Simulation summary

We ran r2SCAN on Pd3Pt2Sb in Cmmm, No. 65 and found that its V/N is 16 Å³ per atom.
We ran r2SCAN on HfZr2Bi3 in Cmcm, No. 63 and found that its V/N is 25 Å³ per atom.
When Bi16CdNi7O48 in C2/m is calculated with r2SCAN+U, the V/N is 13 Å³ per atom.
When Ti16Ga8Ge16Si8H in Pmm2, No. 25 (nonmagnetic calculation) is calculated with r2SCAN, the V/N is 15 Å³ per atom.
We ran r2SCAN on Al2CS in R-3m and found that its V/N is 16 Å³ per atom.
We ran r2SCAN+rVV10 on Hg(SH)Cl in P63mc and found that its V/N is 20 Å³ per atom.
When AcMg6Zn4 in P-6m2, No. 187 is calculated with r2SCAN, the V/N is 21 Å³ per atom.
When Nb2Ga3 in Fdd2, No. 43 is calculated with r2SCAN, the V/N is 16 Å³ per atom.
We ran r2SCAN+rVV10 on K2Sn2Se5 in C2/c and found that its V/N is 30 Å³ per atom.
When HgSnS3 in Cc, No. 9 is calculated with r2SCAN, the V/N is 28 Å³ per atom.
Experimentally, CuAsS (Pnma) has a volume of 19.37 Å³/atom (diffraction). We ran r2SCAN+rVV10 on lautite (CuAsS) in Pnma and found that its V/N is 19 Å³ per atom.
When ZnMoB4C16N16 in P-3m1, No. 164 is calculated with r2SCAN+rVV10, the V/N is 15 Å³ per atom.